DFT results

| Formula | Space group | System | Theory | Remark | Result | measured |
|---|---|---|---|---|---|---|
| ordered PdSe0.25S1.75 | P3m1 | - | HSE06+D3(BJ) | - | density of states within about 0.4 eV of the Fermi level 0.229 states/eV per atom; energy of mixing from PdSe2 and PdS2 in the P-3m1 structure 2.672 meV/atom | - |
| Ni3 Rh1 Se8 | P-3m1 | v_Se⁰ defect (next to 2 Ni and 1 Rh), 36-atom simulation cell | r2SCAN+D3(BJ) | - | density of states within about 0.4 eV of the Fermi level 0.375 states/eV per atom | - |
| alpha-divanadium pentoxide | Pmmn | As_O defect (1-fold site), site fraction 1/20 | PBEsol | - | calculated widest gap near the Fermi level 1.301 eV; calculated gap between filled and empty levels 0.000 eV | undoped V2O5 (orthorhombic layered (Pmmn)): optical gap 2.3 eV (single crystal, 300 K, transmission EELS) |
| (1 0 0) P2 Sc1 Ti2 Zr1 surface | I4mm | 3.7 Å slab | N12 | doubtful: it includes the strain energy of another functional's geometry | surface energy 2.1 J/m² | - |
| BaAl2S2Se2 | Cccm | - | HSE06 | - | lattice constant a 6.086 Å; lattice constant b 11.31 Å; lattice constant c 11.24 Å | - |
| ScS | P63/mmc | (10-10) surface, 9.2 Å film | HSE06 | doubtful: it includes the strain energy of another functional's geometry | surface energy 0.9 J/m² | - |
| Mo1 Nb3 Ta1 | P-1 | - | MACE-MPA-0 (machine-learned potential) | - | bulk modulus 201 GPa | - |
| (11-20) Mo3 Nb4 W2 surface | P-3m1 | 9.0 Å slab | r2SCAN | - | work function 4.5 eV | - |
| Po6Bi2As4Se3 | C2/m | - | HSE06+D3(BJ) | - | calculated band gap 0.4 eV | - |
| BaAg3Sb2 | P-1 | neutral N interstitial, 24-atom cell, from the pure elements | r2SCAN | - | formation energy 1.2 eV | - |
| Co1 Ge1 Li2 S4 | Pc | Al_Co defect, site fraction 1/4 | HSE06 | - | calculated gap between filled and empty levels 1.187 eV; net spin moment of the cell 8 μB; largest spin moment on one atom 2.578 μB | - |
| Au2 Pd1 Sb2 Sn2 | C2/m | - | r2SCAN | - | shortest distance between two atoms 2.717 Å | - |